Q: What does r2SCAN+rVV10 give for BaCdSbF (P4/nmm, #129)?
A: The calculated density is 6.36 g/cm3, the energy relative to competing phases is -37 meV/atom and the cohesive energy is 3.86 eV/atom.

Task: estimate the r2SCAN meta-GGA result for YRu₃B₂ (P6/mmm, #191).
Answer: calculated E_gap 0.0 eV
When it is measured, the band gap is 0 eV (a metal, no gap).

Task: estimate the DFT (PBEsol) result for Y3Zr2N4 (P-3m1).
Answer: enthalpy of formation -1.7 eV/atom

Q: What does r2SCAN meta-GGA give for silver orthogermanate (P4₂/n, #86)?
A: The calculated density is 6.90 g/cm3, the energy relative to competing phases is -10 meV/atom and the cohesive energy is 3.69 eV/atom.

Task: estimate the r2SCAN meta-GGA result for CaRu₂O₆ (P3̄1m, #162).
Answer: modulus of rigidity (G) 49 GPa and Young's modulus of elasticity 129 GPa

Task: estimate the r2SCAN meta-GGA result for La₂Ni₄CuSb₃(100) surface (P4̄m2, #115) (non-spin-polarized).
Answer: surface energy per unit area 1.2 J m⁻²

Task: estimate the r2SCAN+U result for delafossite copper gallium oxide (R3̄m, #166).
Answer: calculated density 6.28 g/cm3 and energy relative to competing phases -27 meV/atom
When CuGaO2 (R-3m) is measured, the density is 6.034 g/cm³ (X-ray).

Q: What does r2SCAN meta-GGA give for Ni₆GaAs(113) surface (P4/mmm, #123)?
A: The WF is 4.7 eV.

Q: What does r2SCAN meta-GGA give for Nb₅N₆ (P6₃/mcm, #193)?
A: The r2SCAN square-wire resistivity ρ (w = 8 nm, T = 300 K, any SOC correction included) is 154.5 micro-ohm cm, the electron Drude lifetime τ_D at T = 300 K from r2SCAN, with spin–orbit correction if any is 3.9 fs, the r2SCAN Ziman electron-phonon resistivity at 77 K, SOC-corrected where applicable is 17.59 micro-ohm cm, the ħω_p (r2SCAN, incl. any SOC correction) is 2.82 eV, the temperature coefficient of the phonon-limited resistivity at 300 K (r2SCAN, with any spin-orbit correction) is 0.416 % per K and the electrical resistivity anisotropy ratio (max/min) is 1.16.

Task: estimate the r2SCAN meta-GGA result for MgAl₂Si₂ (P3̄m1, #164).
Answer: calculated E_gap 0.0 eV

Task: estimate the r2SCAN meta-GGA result for Zr23S32 (P1).
Answer: net magnetization 0.0 Bohr magnetons per atom

Task: estimate the r2SCAN+rVV10 result for thallium pentasulfide (P2₁2₁2₁, #19).
Answer: highest AO figure of merit for longitudinal acoustic waves 423.92 10⁻¹⁵ s³/kg, largest Brillouin scattering figure of merit n⁷p²/ρv 3358 10⁻⁹ m² s/kg, mean refractive index change per unit pressure 104.97 10⁻³ per GPa and max. stress optical coefficient (SOC) 67.4 per TPa